First-principles data

1. C16H10ZnN4O2 in P-1, #2: HSE06+D3 computed smallest direct gap 3.501 eV, hole mass (harmonic mean over directions) 2.592 m_e
2. Sc5AlGaN7 in R3m: GGA-PBEsol (remark: doubtful: the gap is so narrow that the bands may be crossed or inverted) computed smallest direct gap 0.949 eV
3. MgCd3STe3 in R3m, #160: TPSSh computed smallest direct gap 1.288 eV
4. Pb3Sn2SeTe4 in Cm, #8: GGA-PBEsol (remark: doubtful: it relaxed to a cell whose proportions differ from the given one's by over 8%) computed smallest direct gap 0.221 eV
5. C6H9N3S2 in P2_1, #4, at a pressure of 1.5 GPa: rVV10 computed smallest direct gap 1.868 eV
6. Sn2Ge3SSe4 in R3m, #160, biaxial ε∥ = +2.4%, (10-10) plane: LDA (remark: doubtful: the gap is so narrow that the bands may be crossed or inverted) computed smallest direct gap 0.385 eV
7. Sc2MoO6 in I-42m, #121: GGA-PBEsol computed smallest direct gap 3.267 eV
8. TiSeHBr in R3m, #160, in the unit cell of HfSeHBr: evGW0@r2SCAN computed smallest direct gap 2.297 eV
9. Ca2MoSeO8 in I-4, #82: DD-RSH-CAM computed smallest direct gap 7.269 eV
10. KAs4N3O6 in P6/mmm, #191: HSE06+D3(BJ) computed smallest direct gap 4.459 eV, median energy of the optical transitions 8.621 eV
11. ScInTe3 in Cmc2_1, #36: evGW0@r2SCAN computed smallest direct gap 1.677 eV
12. Cd5SnS5Te in P3m1, #156, in the unit cell of Pb5SnS5Te: HSE06 computed smallest direct gap 1.548 eV
13. Hg3MgS4 in Amm2, +1.2% shear strain between [001] and [010]: BEEF-vdW computed smallest direct gap 0.238 eV
14. ScGe2SbTe5 in P3m1, #156, at a pressure of 2 GPa: r²SCAN computed smallest direct gap 0.259 eV
15. SiBi4Se7 in P-3m1, #164: BEEF-vdW computed smallest direct gap 0.796 eV
16. zircon-type ScVO4 in I41/amd, +3% biaxial strain in the (001) plane: LDA computed smallest direct gap 2.648 eV; vs experiment: unstrained ScVO4 (I41/amd): optical gap 3.49 eV (77 K, lowest band of the luminescence excitation spectrum)
17. TlAlPAs in Pmm2, #25: GW (G0W0@HSE06) computed smallest direct gap 0.814 eV
18. MgCdSeTe in P3m1: evGW@r2SCAN computed smallest direct gap 2.534 eV
19. Mg2Cd3ZnO6 in P2/m, #10, uniaxial ε_[010] = -1.5%, ε⊥ = 0: vdW-DF-cx computed smallest direct gap 0.834 eV
20. Sc2Zn2O5 in P-3m1: AM05 computed smallest direct gap 2.664 eV
21. Mg2SiGeO6 in P1, #1, -1.5% [001] uniaxial strain: GGA-PBEsol (remark: doubtful: it relaxed to a cell whose proportions differ from the given one's by over 8%) computed smallest direct gap 0.603 eV
22. Ti3Ni3PtAs4 in Cm: evGW0@r2SCAN computed smallest direct gap 1.226 eV
23. Sr2Al3GaSe8 in Pm, #6: HSE06 computed smallest direct gap 3.765 eV
24. monoclinic benzene (C6H6), at a pressure of 1 GPa: rMGGAC computed smallest direct gap 4.835 eV
25. In2Si2O7 in P21/m: HSE06 computed smallest direct gap 4.374 eV
26. Sb2S7 in P-1, #2: rev-vdW-DF2 computed smallest direct gap 0.872 eV
27. BaLi4Sb2 in R-3m, #166: HSE06 computed smallest direct gap 1.679 eV
28. CsPbBr3 in P4/mbm, #127, +2.4% equibiaxial strain in (001), other strain components zero: HSE06 computed smallest direct gap 2.656 eV, hole mass (harmonic mean over directions) 0.233 m_e, energy relative to the unstrained cell 5.776 meV/atom, mean in-plane stress, positive in tension 0.854 GPa; vs experiment: unstrained CsPbBr3 (Pnma): hole mass 0.24 m_e (single crystal, angle-resolved photoelectron spectroscopy)
29. Na3TaF8 in C2/c, #15, biaxial ε∥ = +2%, (100) plane: HSE06 computed smallest direct gap 7.139 eV
30. anticotunnite Li2O, biaxial ε∥ = +1.5%, (100) plane: MN15 computed smallest direct gap 8.973 eV
31. Sn4SiCGe4 in P1, at 4 GPa: BLYP (remark: doubtful: the gap is so narrow that the bands may be crossed or inverted) computed smallest direct gap 0.038 eV
32. InGa2TeSe2 in P3m1, #156: evGW@r2SCAN computed smallest direct gap 1.240 eV